At the r2SCAN+SOC level, B-tantalum pentoxide (-1% biaxial strain parallel to (001)) shows a cell volume per atom of 11.8 A^3/atom. Experimentally, unstrained Ta2O5 (Pmmm) has a volume of 12.73 Å³/atom (diffraction).
According to r2SCAN+D3(BJ), tetragonal Cs3RbTe2 [No. 115] (+1.5% biaxial strain parallel to (001)) (remark: without LO-TO splitting) has a top zone-centre optical mode of 81 cm^-1.
At the HSE03+SOC level, orthorhombic Ti4N3O [No. 65] shows a DOS near E_F (about ±0.2 eV) of 0.314 states/eV per atom.
At the GGA-PBEsol level, KYTe2 [P-3m1] shows a hole effective mass (harmonic mean over directions) of 0.311 m₀, a polycrystalline shear modulus in the Voigt-Reuss-Hill approximation of 17.30 GPa, an E_VRH of 43.48 GPa, a second-order elastic constant C11 of 53.86 GPa and a second-order elastic constant C12 of 20.15 GPa.